tetragonal HfZr3O8 (P-4m2, No. 115), +1.6% [110] uniaxial strain
functional: r2SCAN meta-GGA
atomic volume: 11.3 A^3/atom

C15 TaCo2 (Fd-3m, No. 227), +3.6% [001] uniaxial strain
functional: r2SCAN meta-GGA
magnetic moment per atom: 1.15 μB/atom

trigonal Ga2BP3 (P3m1, No. 156)
functional: MACE-MPA-0 (machine-learned potential)
remark: without LO-TO splitting
highest-frequency Γ mode without LO–TO splitting: 557 cm⁻¹

rhombohedral Zr2Ta3C5 (R-3m, No. 166), -3.6% isotropic strain within the (0001) plane
functional: MACE-MPA-0 (machine-learned potential)
atomic volume: 11.3 A^3/atom

cubic perovskite CsCdF3 (Pm-3m), +2% biaxial strain in the (111) plane
functional: r2SCAN meta-GGA
conduction-band effective mass: 0.42 mₑ

NaLiBi2O6 (Cmmm)
functional: DFT (PBE)
ΔH_f: -1.02 eV atom⁻¹

tetragonal Rb2AuInI6 (P4/mmm, No. 123)
functional: LDA (VWN)
mean density of states in a window of roughly ±0.2 eV centred on E_F: 0.118 states/eV per atom

TiTaSi2 (P-6m2), -1.2% uniaxial strain along [001]
functional: DFT (PBE)
mean density of states in a window of roughly ±0.2 eV centred on E_F: 0.466 states/eV per atom
average electron speed at the Fermi level: 6.065 10⁵ m/s

hexagonal MgCd4O5 (P63mc, No. 186), shear strain of +3.6% between the [11-20] and [0001] directions
functional: PET-MAD-S 1.6 (machine-learned potential)
elastic strain energy: 1.048 meV per atom
shear component of the stress tensor: 0.614 GPa

orthorhombic MgPd3 (Cmmm, No. 65)
functional: LAK
mean density of states in a window of roughly ±0.2 eV centred on E_F: 0.563 states/eV per atom

AlGaP2 (R3m)
functional: PET-OMat-S (machine-learned potential)
atomic volume: 20.9 A^3/atom

hexagonal TiMoN2 (P63/mmc, No. 194)
functional: DFT (PBEsol)
atomic volume: 9.6 A^3/atom

tetragonal TlReS4 (I41/amd, No. 141), under 2 GPa
functional: HSE06@PBE
calculated band-gap energy: 1.23 eV

orthorhombic Pd2In3Al (Cmmm, No. 65)
functional: PET-OMat-S (machine-learned potential)
Voigt–Reuss–Hill shear modulus: 16.98 GPa
polycrystalline Young's modulus (Hill): 47.33 GPa
isotropic Poisson ratio (VRH): 0.394
isotropic aggregate V_P: 3.581 km/s
shear sound speed (polycrystalline): 1.498 km/s
θ_D from elastic constants: 181.8 K

ZrTiTa2Ir4Si4 (Pm)
functional: DFT (PBE)
mean density of states in a window of roughly ±0.4 eV centred on E_F: 0.504 states/eV per atom

hexagonal Pd2Ni2GeSi (P-6m2, No. 187)
functional: MACE-MPA-0 (machine-learned potential)
ΔH_f: -0.41 eV atom⁻¹

orthorhombic Zr5TiN6 (Pmmm, No. 47)
functional: PET-OMat-S (machine-learned potential)
Voigt–Reuss–Hill shear modulus: 130.1 GPa
polycrystalline Young's modulus (Hill): 330.2 GPa
isotropic Poisson ratio (VRH): 0.269
isotropic aggregate V_P: 7.713 km/s
shear sound speed (polycrystalline): 4.336 km/s
θ_D from elastic constants: 631.7 K

monoclinic TaSbO5 (Pm, No. 6)
functional: DFT-LDA
directionally averaged hole effective mass (harmonic mean): 1.998 mₑ

orthorhombic V10Fe2CdSn3 (Pmmm, No. 47)
functional: DFT (PBE)
highest spin magnetic moment among all atomic sites: 2.020 μ_B

CuNbO3 (R3c)
functional: r2SCAN meta-GGA
calculated direct gap E_g,dir: 0.808 eV
measured: CuNbO3 (C2/m): smallest direct gap 2.09 eV (powder, diffuse reflectance)

RuPtGeSi (P21), -1.5% biaxial strain in the (010) plane
functional: DFT (PBE)
atomic volume: 14.2 A^3/atom

ZnSe, -1% isotropic strain within the (001) plane
functional: Stillinger-Weber (force field)
elastic strain energy: 1.291 meV per atom
mean in-plane stress σ_∥ (positive = tensile): -0.910 GPa

WSe3 (P4/ncc)
functional: optB88-vdW
conduction-band effective mass: 0.41 mₑ

rhombohedral LuAlO3 (R32, No. 155)
functional: DFT (PBE)
atomic volume: 11.1 A^3/atom